Simulation summary

cubic Au2In in No. 227 was studied in HISS, where its cell volume per atom equals 20.2 Å^3/atom.
Within DFT-HSE06, monoclinic PtAu2 in No. 12 (-1.2% strain applied along the [100] axis) is found to have a density of states within about 0.2 eV of the Fermi energy of 0.336 states/eV per atom and a uniaxial normal stress (compression negative) of -0.469 GPa.
monoclinic FeCoSn2Si2 in No. 5 was studied in DFT-PBEsol (remark: doubtful: the cell and its end members may not have kept one structure), where its mixing energy relative to FeCoSn4 and FeCoSi4 in the I422 structure equals 150.0 meV per atom.
When Pb3O4 (Pbam) is measured, the volume is 18.19 Å³/atom (200 K, diffraction). Within DFT (LDA), monoclinic Pb3O4 in No. 14 is found to have a cell volume per atom of 17.4 Å^3/atom.
delafossite CuGaO2 was studied in DFT-PBEsol, where its lowest zone-centre optic mode frequency (negative when imaginary) equals 130.1 cm⁻¹.
trigonal MgAgCl3 in No. 162 was studied in DFT-r2SCAN, where its E_form equals -1.52 eV/atom.
rhombohedral Ga7P3As3Sb in No. 160 was studied in DFT-r2SCAN, where its E_form equals -0.42 eV/atom.
Within PET-OMat-S (machine-learned potential), monoclinic Sc2InAl2N5 in No. 12 is found to have an E_form of -1.12 eV/atom.
hexagonal PdTe (-1.2% strain applied along the [1-100] axis) was studied in DFT-HSE06, where its lowest zone-centre optic mode frequency (negative when imaginary) equals 75.93 cm⁻¹.
Ga5P2As3 in Imm2 was studied in DFT-PBEsol, where its E_form equals -0.35 eV/atom.
Within DFT-r2SCAN, NbIrSn in F-43m is found to have an E_form of -0.67 eV/atom.
tetragonal K2TeBr4I2 in No. 139 was studied in DFT-r2SCAN, where its cell volume per atom equals 38.0 Å^3/atom.
Within r2SCAN+rVV10, SnBr2 in C2/m (-1.5% uniaxial strain along [100]) is found to have a longest Sn bond length in the first coordination shell of 3.038 Å.
rhombohedral Ag3TaSSe3 in No. 160 ((0001) plane strained biaxially by -1.5%) was studied in r2SCAN+D3(BJ)-ATM+SOC, where its cell volume per atom equals 28.4 Å^3/atom.
Within DFT-r2SCAN, PtCu2 in Cmcm (remark: without LO-TO splitting) is found to have a highest Γ-point phonon frequency of 227 cm⁻¹.
Within r2SCAN+rVV10, monoclinic Sn4SSeTe2 in No. 6 is found to have a calculated smallest valence-to-conduction band gap at the same k-point of 0.853 eV.
In the lab, Zn2NF (phase not stated) shows a band gap of 2.8 eV. Within DFT-r2SCAN, tetragonal Zn2NF in No. 141 is found to have a calculated Eg of 0.73 eV.
Within DFT-r2SCAN, tetragonal CaRu2GeAs in No. 107 (+1% equibiaxial strain in (100), other strain components zero) (remark: without LO-TO splitting) is found to have a highest Γ-point phonon frequency of 278 cm⁻¹.
Within r2SCAN+SOC, HfSn2Te6 in P-3m1 (-1% biaxial strain in the (0001) plane) is found to have a density of states within about 0.2 eV of the Fermi energy of 0.248 states/eV per atom.
Within MACE-MPA-0 (machine-learned potential), rhombohedral Hf2InN in No. 166 is found to have a cell volume per atom of 16.8 Å^3/atom.
Within DFT-PBEsol, trigonal VMoP2 in No. 164 is found to have an electrical resistivity at 300 K of 19.0 μΩ cm.
Within OFR2, orthorhombic CaAuLi in No. 44 is found to have an E_form of -0.51 eV/atom.
Within r2SCAN+SOC, monoclinic ZrNb4 in No. 12 is found to have a cell volume per atom of 18.9 Å^3/atom.
orthorhombic TiRu2RhAl2 in No. 65 was studied in PET-OMAD-S (machine-learned potential), where its lowest zone-centre optic mode frequency (negative when imaginary) equals 135.8 cm⁻¹.